Simulation summary

TaMn2 [P6_3/mmc] by r2SCAN → calculated bandgap energy 0.00 eV
Mn2FeRuO6 [Ibca] by r2SCAN+U → calculated bandgap energy 0.00 eV
MgCO3·5H2O [P-1] by HSE06 → calculated bandgap energy 6.69 eV
Mg6As [P4/mmm] by r2SCAN → calculated bandgap energy 0.00 eV
CaAuO2 [Pmmm], no spin by r2SCAN → calculated bandgap energy 0.00 eV
Bi4OTe3IF3 [P3m1] by HSE06 → calculated bandgap energy 1.90 eV
KCuFe2Se4·H2O [P4_1] by HSE06 → calculated bandgap energy 1.52 eV
AuTaWTe5 [P2/c] by r2SCAN+rVV10 → calculated bandgap energy 0.00 eV
NaCuNi3O8 [R-3m] by HSE06 → calculated bandgap energy 2.73 eV
Si2Se3 [P-1] by r2SCAN+rVV10 → calculated bandgap energy 2.64 eV
CdZn2TeSe2 [Cc] by HSE06 → calculated bandgap energy 1.91 eV
NaLiTi2H2F12 [P1] by HSE06 → calculated bandgap energy 6.66 eV
VOI [Pmmn] by HSE06 → calculated bandgap energy 1.69 eV
CuCoVO4 [Cmcm] by r2SCAN+U+rVV10 → calculated bandgap energy 1.88 eV
rhombohedral Al4C3 by HSE06 → calculated bandgap energy 2.16 eV [experiment: band gap = 2.0 eV (approximate value)]
HfAg3 [Pmmn] by r2SCAN → calculated bandgap energy 0.00 eV
GaTi2TaO8 [P2/c] by r2SCANh → calculated bandgap energy 4.45 eV
P3N5 [P2_1/c] by HSE06 → calculated bandgap energy 4.33 eV [experiment: P3N5 (amorphous): optical gap = 5.1 eV (film, approximate value)]
Mg3Ni2Fe3GaO11 [R3m] by r2SCAN+U → calculated bandgap energy 0.93 eV
FeInIrS5 [C2/m] by HSE06+D3 → calculated bandgap energy 2.08 eV
Cs3Rb2Au5 [R-3m] by HSE06 → calculated bandgap energy 2.53 eV
Zn7Be5Si6O24 [P1] by HSE06 → calculated bandgap energy 5.64 eV
Ba2Mn2Fe7GaO16 [Pc] by r2SCAN+U → calculated bandgap energy 2.32 eV
beta-LiAsSe2 by an optimally tuned hybrid with spin-orbit coupling → calculated bandgap energy 1.24 eV [experiment: band gap = 1.11 eV (powder)]
NbCo2CdP3 [Pm] by r2SCAN+rVV10 → calculated bandgap energy 0.00 eV
K3P [P6_3/mmc] by HSE06 → calculated bandgap energy 0.89 eV
Bi2Zr2O7 [Fd-3m] by HSE06 → calculated bandgap energy 4.03 eV [experiment: Bi2Zr2O7 (defect fluorite, Fm-3m): band gap = 2.27 eV (powder, UV-Vis-NIR diffuse reflectance)]
SnS6 [P-1] by HSE06 → calculated bandgap energy 1.65 eV
BrF3 [Cmc21] by HSE06 → calculated bandgap energy 4.07 eV
Bi2FeMoO7 [Cc] by r2SCAN+rVV10 → calculated bandgap energy 0.13 eV
Rb3SeS2 [Pbam] by GW (G0W0@HSE06) → calculated bandgap energy 3.65 eV
CaCu2O3 [Cmmm] by r2SCAN+U+rVV10 → calculated bandgap energy 1.57 eV